formula & symmetry & theory & r2SCAN refractive index & birefringence calculated with r²SCAN & experimental value \\
\hline
tetragonal Be2PtS3 & P-4m2, no. 115 & r2SCAN, on the structure from r2SCAN, of the electrons alone, at long wavelengths & 2.655 & 0.065 & - \\
triclinic Be4In5Ir3S16 & P-1, no. 2 & r2SCAN, on the structure from r2SCANh, of the electrons alone, at long wavelengths & 2.842 & 0.179 & - \\
spinel cadmium indium sulfide & - & r2SCAN, on the structure from HSE06, of the electrons alone, at long wavelengths & 2.521 & 0.000 & refractive index = 2.55 \\
TaO2 & P21/c & r2SCAN, on the structure from r2SCAN, of the electrons alone & 3.222 & 0.525 & - \\